crystal; space group; system; experimental value; theory; result
PbGeO3; R32; -; PbGeO3 (phase not stated): density 6.54 g/cm³ (single crystal); DFT (PBE); "lattice constant a 5.755 Å; lattice constant c 14.08 Å; density 8.091 g/cm³; mean distance to the nearest neighbour 2.060 Å"
tetragonal Fe₂ScO₄; I4₁/a, No. 88; -; -; PBE+U; "lattice constant a 5.539 Å; lattice constant c 9.896 Å"
tetragonal SnZr₂Pb₃O₉; P4/mmm, No. 123; at 3 GPa; -; DFT (r2SCAN); "lattice constant a 4.121 Å; lattice constant c 12.29 Å; density 8.489 g/cm³; mean distance to the nearest neighbour 2.214 Å; mean distance from the Zr site to its 6 nearest neighbours 2.064 Å"
wurtzite InSb; P63mc; -; "InSb (F-43m): density 5.775 g/cm³ (298 K); InSb (P63mc): a = 4.571, c = 7.522 Å (nanostructure, X-ray diffraction)"; DFT (r2SCAN); "lattice constant a 4.625 Å; lattice constant c 7.614 Å; density 5.570 g/cm³; mean distance to the nearest neighbour 2.838 Å; shortest distance from In to another atom 2.838 Å"
hexagonal Co₂Ta₉S₆; P-62m, No. 189; +0.75% biaxial strain in the (0001) plane; -; DFT (PBE); "lattice constant a 10.36 Å; lattice constant c 3.324 Å; density 10.43 g/cm³; mean distance to the nearest neighbour 2.467 Å; shortest distance from Ta to its first shell of neighbours 2.419 Å; longest distance from Ta to its first shell of neighbours 2.552 Å"
monoclinic NiCoFe₂; P2/m, No. 10; -0.8% biaxial strain in the (100) plane; -; DFT (PBE); "lattice constant a 2.462 Å; lattice constant b 3.953 Å; lattice constant c 4.704 Å; density 8.439 g/cm³; mean distance to the nearest neighbour 2.423 Å; shortest distance from Co to its first shell of neighbours 2.415 Å"
tetragonal NbZrHfN₃; I4mm, No. 107; -0.8% biaxial strain in the (001) plane; -; DFT (PBE); "lattice constant a 3.167 Å; lattice constant c 13.67 Å; density 9.799 g/cm³; mean distance to the nearest neighbour 2.211 Å; shortest distance from N to its first shell of neighbours 2.157 Å; longest distance from N to its first shell of neighbours 2.400 Å"
orthorhombic RhV₄Ho₂; Cmcm, No. 63; -; -; DFT (PBE); "lattice constant a 4.253 Å; lattice constant b 25.88 Å; lattice constant c 4.594 Å"
orthorhombic NiPtGeSi; Pmc2₁, No. 26; +2% uniaxial strain along [001]; -; DFT (PBEsol); "lattice constant a 3.477 Å; lattice constant b 5.878 Å; lattice constant c 5.525 Å; density 10.43 g/cm³; mean distance to the nearest neighbour 2.342 Å; shortest distance from Pt to its first shell of neighbours 2.363 Å"
BaFe2S4; I4/m; -1% uniaxial strain along [001]; -; DFT-LDA; "lattice constant a 7.286 Å; lattice constant c 4.904 Å; density 4.813 g/cm³; mean distance to the nearest neighbour 2.244 Å; shortest distance from Fe to its first shell of neighbours 2.087 Å; longest distance from Fe to its first shell of neighbours 2.087 Å"
monoclinic WTa₂S₆; Cm, No. 8; -2% biaxial strain in the (001) plane; -; PBE+D3(BJ); "lattice constant a 5.527 Å; lattice constant b 9.574 Å; lattice constant c 6.236 Å; density 7.776 g/cm³; mean distance to the nearest neighbour 2.416 Å; shortest distance from S to its first shell of neighbours 2.408 Å"
tetragonal TiPbCa₂O₆; I4/m, No. 87; -; -; DFT (PBEsol); "lattice constant a 5.548 Å; lattice constant c 8.098 Å; density 5.746 g/cm³; mean distance to the nearest neighbour 2.061 Å"
Pb2NiWO6; Fm-3m; -; a = 7.977 Å (cubic form); DFT (r2SCAN); "lattice constant a 7.947 Å; density 9.966 g/cm³; mean distance to the nearest neighbour 2.115 Å; shortest distance from Pb to its first shell of neighbours 2.810 Å; longest distance from Pb to its first shell of neighbours 2.810 Å"
rhombohedral GeGa₂Te₄; R3m, No. 160; -; -; rev-vdW-DF2; "lattice constant a 4.074 Å; lattice constant c 39.59 Å; density 6.324 g/cm³; mean distance to the nearest neighbour 2.802 Å; shortest distance from Ga to its first shell of neighbours 2.740 Å; longest distance from Ga to its first shell of neighbours 3.049 Å"
cubic Ni₂V₄B; Fd-3m, No. 227; -; -; DFT (PBE); lattice constant a 11.02 Å
tetragonal Al₄SbAs₂P; P-42m, No. 111; -; -; DFT (PBEsol); "lattice constant a 5.743 Å; lattice constant c 5.739 Å; density 3.601 g/cm³; mean distance to the nearest neighbour 2.450 Å"
monoclinic ordered W₀.₁₂₅Mo₀.₈₇₅; P2/m, No. 10; -; -; DFT-LDA; "lattice constant a 2.703 Å; lattice constant b 8.826 Å; lattice constant c 5.175 Å; density 11.69 g/cm³; mean distance to the nearest neighbour 2.699 Å; β of the conventional cell 100.1 °"
orthorhombic Nb₂Pd₃Se₈; Pbam, No. 55; -; -; DFT (r2SCAN); "lattice constant a 10.99 Å; lattice constant b 15.38 Å; lattice constant c 3.593 Å; density 6.215 g/cm³; mean distance to the nearest neighbour 2.479 Å"
monoclinic Ti₃Zr₃C₂N₄; Cm, No. 8; +1% uniaxial strain along [010]; -; DFT (r2SCAN); "lattice constant a 16.34 Å; lattice constant b 3.187 Å; lattice constant c 5.464 Å; density 6.159 g/cm³; mean distance to the nearest neighbour 2.184 Å; shortest distance from C to its first shell of neighbours 2.165 Å"
Cr6Co6B; Fd-3m; -; -; DFT (PBE); lattice constant a 10.38 Å
orthorhombic Ir₃Mn; Cmcm, No. 63; -2% biaxial strain in the (001) plane; -; DFT (PBEsol); "lattice constant a 5.272 Å; lattice constant b 9.138 Å; lattice constant c 4.320 Å; density 20.16 g/cm³; mean distance to the nearest neighbour 2.610 Å; shortest distance from Ir to its first shell of neighbours 2.603 Å"
monoclinic CrLiOF₃; P2₁, No. 4; -; -; PBE+U; "lattice constant a 5.173 Å; lattice constant b 5.065 Å; lattice constant c 5.996 Å; β of the conventional cell 115.2 °"
trigonal Si₂CGe; P3m1, No. 156; +3% biaxial strain in the (0001) plane; -; DFT (PBE); "lattice constant a 3.576 Å; lattice constant c 17.62 Å; density 3.595 g/cm³; mean distance to the nearest neighbour 2.081 Å; shortest distance from Ge to its first shell of neighbours 2.296 Å; longest distance from Ge to its first shell of neighbours 2.409 Å"
1T-HfS2; P-3m1; -1% biaxial strain in the (0001) plane; "unstrained HfS2 (C6, P-3m1): a = 3.622, c = 5.88 Å; unstrained HfS2 (P-3m1): density 6.03 g/cm³"; PBE+D3(BJ); "lattice constant a 3.569 Å; lattice constant c 5.768 Å; density 6.331 g/cm³; mean distance to the nearest neighbour 2.534 Å; shortest distance from Hf to its first shell of neighbours 2.534 Å; longest distance from Hf to its first shell of neighbours 2.534 Å"